PET-OMAD-S (machine-learned potential) gives In6NP2As3 (P3m1) an arithmetic mean of the Voigt and Reuss shear moduli of 26.32 GPa, a VRH-averaged elastic modulus E of 69.27 GPa, an elastic stiffness coefficient c11 of 100.5 GPa, an elastic stiffness coefficient c12 of 45.21 GPa, an elastic stiffness coefficient c13 of 38.25 GPa and an elastic stiffness coefficient c33 of 119.8 GPa.

BEEF-vdW gives AlB4N5 (I-4) a polycrystalline transverse sound velocity of 8.813 km s⁻¹ and a Debye temperature from elastic constants of 1525 K.

r²SCAN predicts that CdNaCsO2 (C2/m) has a static dielectric constant κ of 11.6.

HISS gives CdInGaSe2Te2 (C2) (at 4 GPa) a computed minimum direct energy gap of 2.232 eV.

r²SCAN gives Li3Au3H4F2 (Cm) (remark: doubtful) a hole effective mass (harmonic mean over directions) of 0.243 mₑ.

GGA-PBEsol predicts that chalcopyrite silver aluminum selenide has a computed minimum direct energy gap of 1.079 eV. As measured, it has a band gap of 2.55 eV.

DFT-LDA predicts that In2Y2Se5S (Cm) (-3% uniaxial strain along [001]) has an atomic volume of 26.3 Å³/atom.

PET-OMat-S (machine-learned potential) predicts that Ta2SiP (P4mm) has an E_f of -0.46 eV/atom.

PET-MAD-S 1.6 (machine-learned potential) gives RbNa2H3 (Immm) (+1.5% uniaxial strain along [001]) (remark: without LO-TO splitting) a top zone-centre optical mode of 876 cm^-1.

GGA-PBEsol predicts that HgZn2PI3 (Pm) has a static dielectric constant κ of 9.7.

GGA-PBEsol predicts that Al4SbN3 (Cm) has an atomic volume of 14.8 Å³/atom.

PET-OMat-S (machine-learned potential) predicts that SnGe4 (Imma) has an E_f of 0.04 eV/atom.

GAM predicts that In5Sb3Se3 (Pmm2) (remark: without LO-TO splitting) has a top zone-centre optical mode of 209 cm^-1.

GGA-PBEsol gives BaAl2O4 (P6322) (+3% uniaxial strain along [0001]) a strain energy of 7.522 meV/atom and a uniaxial tensile stress (negative in compression) of 5.595 GPa.

BEEF-vdW gives Ir2Mn (Cmmm) (+3.6% uniaxial strain along [010]) a net spin moment of 0.86 μB/atom.

r²SCAN predicts that Sc2Y2Se3S (Pm) (-2% biaxial strain in the (001) plane) has an atomic volume of 21.1 Å³/atom.